{"compound": "MgHg2", "space_group": "C2/m", "method": "GGA-PBEsol", "average DOS within approximately ±0.2 eV of the Fermi level [states/eV per atom]": 0.313}
{"compound": "ordered K0.5Na2.5AuO", "space_group": "I4/mmm", "method": "r²SCAN", "remark": "doubtful", "hole effective mass (harmonic mean over directions) [m0]": 1.456}
{"compound": "3R-molybdenum diselenide", "space_group": "R3m", "system": "S at the Se position (S_Se) (site 2 of 2), site fraction 1/24", "method": "HSE06@PBE", "theoretical largest spacing between adjacent energy levels near the Fermi level [eV]": 1.297, "theoretical energy of the lowest unoccupied state relative to the highest occupied state [eV]": 1.297, "experimental value": "MoSe2 (3-layer polytype, R3m): optical gap 1.51 eV (nanostructure, 2 layers, photoluminescence)"}
{"compound": "InGa2Sb3", "space_group": "Imm2", "system": "(010) surface, slab thickness = 13.5 Å", "method": "GGA-PBE", "E_vac − E_VBM [eV]": 4.48}
{"compound": "Pd2GeSi", "space_group": "Pmn21", "system": "(100) surface, 3.4 Å film", "method": "GGA-PBEsol", "electron work function [eV]": 4.77}
{"compound": "ordered Sn0.5Ge0.5O2", "space_group": "Cmmm", "system": "(100) surface, slab thickness = 12.9 Å", "method": "DFT-LDA", "CBM depth below vacuum [eV]": 7.58}
{"compound": "AgCd2AlTe4", "space_group": "Pmm2", "system": "I at the Te position (I_Te) (next to 1 Ag, 1 Al and 2 Cd), site fraction 1/16", "method": "PBE+D4", "average DOS within approximately ±0.4 eV of the Fermi level [states/eV per atom]": 0.086}
{"compound": "Pt10AuAlP2", "space_group": "Pmmm", "method": "GGA-PBE", "mean atomic volume [Å³ per atom]": 15.6}